Simulation summary

r2SCAN meta-GGA predicts that cubic TaNi<sub>7</sub> (space group Fm-3m) (remark: doubtful) has a volume of 11.3 Å³/atom.
HSE06 hybrid DFT gives IrCo3Ni (space group Imm2) a theoretical band gap of 0.00 eV.
MS-PBEl predicts that tetragonal YHf<sub>4</sub>Mn<sub>5</sub> (space group P4/mmm) (remark: doubtful: it includes the strain energy of another functional's geometry) has a formation energy of 0.00 eV/atom.
DFT (PBEsol) gives tetragonal MnGe<sub>4</sub>S<sub>5</sub> (space group I4) (at the lattice parameters of MnGe<sub>4</sub>Se<sub>5</sub>) a hole mass (harmonic mean over directions) of 0.470 m_e, an elastic constant C11 of 42.27 GPa, an elastic constant C12 of -3.62 GPa, an elastic constant C13 of -10.08 GPa, an elastic constant C33 of 60.67 GPa and an elastic constant C44 of -19.01 GPa.
DFT (PBEsol) predicts that hexagonal Ni<sub>2</sub>Te (space group P6<sub>3</sub>/mmc) has an elastic constant C33 of 164.0 GPa, an elastic constant C44 of 54.53 GPa, a Poisson's ratio (Hill average) of 0.409, a longitudinal speed of sound in a polycrystal of 4.342 km/s, a transverse speed of sound in a polycrystal of 1.703 km/s and an elastic Debye temperature of 232.5 K.
r2SCAN meta-GGA gives Co3Pt4Cu5 (space group P3m1) (-1.5% uniaxial strain along [11-20]) a volume of 12.9 Å³/atom.
DFT (PBEsol) predicts that CaSe2 (space group Pna21) has an electron effective mass of 0.43 m_e.
DFT (PBEsol) gives tetragonal Co<sub>2</sub>Ag<sub>3</sub>Al<sub>3</sub> (space group P4/mmm) (10 GPa) a change in volume of -6.124 %.
HSE06 hybrid DFT predicts that rhombohedral Ba<sub>3</sub>SiS<sub>4</sub>O (space group R3m) (1 GPa) has a theoretical band gap of 3.89 eV.
DFT (PBEsol) gives monoclinic Co<sub>3</sub>Ru<sub>2</sub>Cu<sub>2</sub> (space group C2/m) (at the lattice parameters of Co<sub>3</sub>Ni<sub>2</sub>Cu<sub>2</sub>) a density of states within about 0.2 eV of the Fermi level of 1.102 states/eV per atom, a spin polarisation near the Fermi level of -10.64 % and a largest spin moment on one atom of 1.052 μB.
GW (G0W0@PBEsol) predicts that Ba2BiTaO6 (space group R-3) (at 4 GPa) has a theoretical smallest direct gap of 3.510 eV and a median energy of the optical transitions of 8.163 eV. When Ba2BiTaO6 (R-3) is measured, the band gap is 3.2 eV (film, 40 nm, optical absorption).
HSE06 hybrid DFT gives MoPd3Si5 (space group P3m1) a density of states within about 0.2 eV of the Fermi level of 0.347 states/eV per atom.
rev-vdW-DF2 predicts that trigonal Bi<sub>5</sub>SbS<sub>4</sub>Te<sub>5</sub> (space group P3m1) has a formation energy of -0.29 eV/atom.
DFT-LDA gives NbSi2 (space group P6/mmm) a volume of 14.4 Å³/atom. In the lab, NbSi2 (P6222) shows a volume of 14.60 Å³/atom (diffraction).
DFT-LDA gives 1T-vanadium diselenide (space group P-3m1) (0.5 GPa) (remark: doubtful) a volume of 17.9 Å³/atom.
PET-MAD-S 1.6 (machine-learned potential) predicts that trigonal Rb<sub>2</sub>NaCoH<sub>6</sub> (space group P-3m1) (applied [0001]–[1-100] shear of +1.2%) has an energy relative to the unstrained cell of 0.021 meV/atom and a shear stress of 0.044 GPa.
HSE06 hybrid DFT predicts that monoclinic Mn<sub>5</sub>Fe (space group Cm) (ε<sub>biax</sub> = -1.6% in the (100) plane) (remark: doubtful: the cells may differ in a second way, such as a distortion that only some of them made, so their differences needn't come from the stated change) has a density of states within about 0.2 eV of the Fermi level of 0.518 states/eV per atom, an energy relative to the unstrained cell of 10.12 meV/atom and a mean in-plane stress, positive in tension of -7.500 GPa.
DFT (PBEsol) gives cubic Cs<sub>3</sub>RhF<sub>6</sub> (space group Fm-3m) an energy relative to the C2/m structure of 8.15 meV/atom.
HSE06 hybrid DFT predicts that K2NiF4-type Ba<sub>2</sub>ZrO<sub>4</sub> (under uniaxial strain of +2% in the [001] direction) has a theoretical smallest direct gap of 4.907 eV, a median energy of the optical transitions of 10.28 eV, an energy relative to the unstrained cell of 2.954 meV/atom and a uniaxial stress, positive in tension of 2.956 GPa.
r2SCAN meta-GGA predicts that rhombohedral CdZn<sub>4</sub>S<sub>2</sub>Se<sub>3</sub> (space group R3m) (+2.4% biaxial strain parallel to (0001), zero out-of-plane strain) has a hole mass (harmonic mean over directions) of 0.314 m_e, an energy relative to the unstrained cell of 11.44 meV/atom and a mean in-plane stress, positive in tension of 3.363 GPa.
r2SCAN meta-GGA predicts that Ca2Al3GaB4O14 (space group R3) has a formation energy of -2.98 eV/atom.
EAM (force field) predicts that Mg2Cu (space group P4/mmm) has a volume of 23.1 Å³/atom. In the lab, Mg2Cu (Fddd) shows a volume of 18.22 Å³/atom (diffraction).
HSEsol gives orthorhombic Sr<sub>2</sub>Mn<sub>4</sub>GaSi<sub>3</sub> (space group Amm2) a density of states within about 0.2 eV of the Fermi level of 0.321 states/eV per atom, a spin polarisation near the Fermi level of 11.95 % and a largest spin moment on one atom of 3.721 μB.
MACE-MPA-0 (machine-learned potential) gives hexagonal lanthanum oxysulfide (ε<sub>biax</sub> = +1.5% in the (0001) plane) a lowest optical phonon at the zone centre (negative if imaginary) of 84.23 cm⁻¹.